Calculations on CsRbH₂I₄ (I422) with HSE06 hybrid DFT (remark: without LO-TO splitting) yield a highest Γ-point phonon frequency of 682 1/cm. Calculations on NaBaAgSnS₄ (I4̄) (at 3 GPa) with DFT (PBEsol) (remark: without LO-TO splitting) yield a highest Γ-point phonon frequency of 359 1/cm. With PET-OMAD-S+D3(BJ) (machine-learned potential), we obtain for In7As6Sb (R3m) (remark: without LO-TO splitting) a highest Γ-point phonon frequency of 228 1/cm. Calculations on LaPdSn₂Si (I4mm) with DFT (PBEsol) (remark: without LO-TO splitting) yield a highest Γ-point phonon frequency of 360 1/cm. Calculations on In₂B₃P₄As (R3m) with DFT (PBEsol) (remark: without LO-TO splitting) yield a highest Γ-point phonon frequency of 795 1/cm. Calculations on VMoSi₂ (Pmm2) with PET-MAD-S 1.6 (machine-learned potential) (remark: doubtful: it relaxed to a cell whose proportions differ from the given one's by over 8%; without LO-TO splitting) yield a highest Γ-point phonon frequency of 418 1/cm. With r2SCAN meta-GGA, we obtain for CsKRb2Mg4P4 (I4mm) (+1% biaxial strain in the (100) plane) (remark: without LO-TO splitting) a highest Γ-point phonon frequency of 337 1/cm. Calculations on 1T-TaS₂ with rVV10 (remark: without LO-TO splitting) yield a highest Γ-point phonon frequency of 360 1/cm. When TaS2 (2H, P63/mmc) is measured, the highest zone-centre phonon is 400 cm⁻¹ (Raman spectroscopy). Calculations on Sr₃CaCl₈ (I4/mmm) with SevenNet-0 (machine-learned potential) (remark: without LO-TO splitting) yield a highest Γ-point phonon frequency of 195 1/cm. Calculations on Zr₂RhHg (P4/mmm) with DFT (PBEsol) (remark: without LO-TO splitting) yield a highest Γ-point phonon frequency of 180 1/cm. With r2SCAN meta-GGA, we obtain for rutile GeO₂ (+5.4% shear strain between [001] and [100]) (remark: without LO-TO splitting) a highest Γ-point phonon frequency of 858 1/cm. Experimentally, unstrained GeO2 (rutile, P42/mnm) has a highest zone-centre phonon of 870 cm⁻¹ (single crystal, nonpolarized backscattering Raman). Calculations on Ti₄ZnCoN₂ (Amm2) (+2.4% biaxial strain in the (010) plane) with r2SCAN meta-GGA (remark: without LO-TO splitting) yield a highest Γ-point phonon frequency of 610 1/cm. With PET-OMAD-S (machine-learned potential), we obtain for Pd₂AuAl (P4/mmm) (remark: without LO-TO splitting) a highest Γ-point phonon frequency of 318 1/cm. With DFT (PBEsol), we obtain for Ba₂OsBiO₆ (R3̄) (at 1.5 GPa) (remark: not the ground state; without LO-TO splitting) a highest Γ-point phonon frequency of 726 1/cm. With PET-OMat-S+D3(BJ) (machine-learned potential), we obtain for MgCd₆SeTe₆ (R3m) (remark: without LO-TO splitting) a highest Γ-point phonon frequency of 258 1/cm. With HISS, we obtain for Cu₂InGaS₄ (I4̄) (+5.4% shear strain between [001] and [110]) (remark: without LO-TO splitting) a highest Γ-point phonon frequency of 370 1/cm. With r2SCAN meta-GGA, we obtain for Ge₃Si₇ (R3m) (+1.5% biaxial strain in the (0001) plane, other dimensions held) (remark: without LO-TO splitting) a highest Γ-point phonon frequency of 491 1/cm. As measured, Ge3Si7 (alloy, Fd-3m) has a highest zone-centre phonon of 499 cm⁻¹ (film, Raman). With r2SCAN meta-GGA, we obtain for cubic Laves phase TaCr₂ (-1% uniaxial strain along [111]) (remark: without LO-TO splitting) a highest Γ-point phonon frequency of 419 1/cm. Calculations on V₂PdAsS₄ (P3̄m1) with PET-MAD-S 1.6 (machine-learned potential) (remark: without LO-TO splitting) yield a highest Γ-point phonon frequency of 479 1/cm. With DFT (PBEsol), we obtain for HfZrCSb (P-6m2) (remark: without LO-TO splitting) a highest Γ-point phonon frequency of 568 1/cm. With PET-OMat-S (machine-learned potential), we obtain for Mo2Ni (I4/mcm) (on the lattice of Ta2Ni) (remark: without LO-TO splitting) a highest Γ-point phonon frequency of 300 1/cm. With r2SCAN meta-GGA, we obtain for CdBiS2I (C2/m) (on the lattice of MgBiS2I) (remark: without LO-TO splitting) a highest Γ-point phonon frequency of 303 1/cm. Calculations on wurtzite-kesterite Ag₂ZnSnS₄ (+1.5% biaxial strain in the (001) plane, other dimensions held) with DFT (PBEsol) (remark: without LO-TO splitting) yield a highest Γ-point phonon frequency of 331 1/cm. Calculations on MgAgBr₃ (R3̄) (on the lattice of MgAgCl3) with DFT (PBEsol) (remark: without LO-TO splitting) yield a highest Γ-point phonon frequency of 330 1/cm. With HISS+SOC, we obtain for ZrCu₂Ga (Fm3̄m) (remark: without LO-TO splitting) a highest Γ-point phonon frequency of 225 1/cm. With DFT (PBEsol), we obtain for LaY₂In₃ (P4/mmm) (remark: without LO-TO splitting) a highest Γ-point phonon frequency of 149 1/cm. Calculations on BaMg₂As₂ (I4/mmm) with r2SCAN meta-GGA (remark: without LO-TO splitting) yield a highest Γ-point phonon frequency of 308 1/cm. With r2SCAN meta-GGA, we obtain for NaAg₃HfS₄ (P4̄3m) (remark: without LO-TO splitting) a highest Γ-point phonon frequency of 368 1/cm. Calculations on Pt4AgTiCu4 (Pmmm) (-4.5% biaxial strain in the (100) plane, other dimensions held) with r2SCAN meta-GGA (remark: without LO-TO splitting) yield a highest Γ-point phonon frequency of 304 1/cm. Calculations on Ga₂AlBN₄ (P4̄2m) with HSE06 hybrid DFT (remark: without LO-TO splitting) yield a highest Γ-point phonon frequency of 775 1/cm. With DFT (PBEsol), we obtain for Ge₃Pb₃C₂ (Cm) (remark: without LO-TO splitting) a highest Γ-point phonon frequency of 616 1/cm. With HSE06 hybrid DFT, we obtain for NbIr₃ (P6₃/mmc) (on the lattice of WIr3) (remark: without LO-TO splitting) a highest Γ-point phonon frequency of 239 1/cm.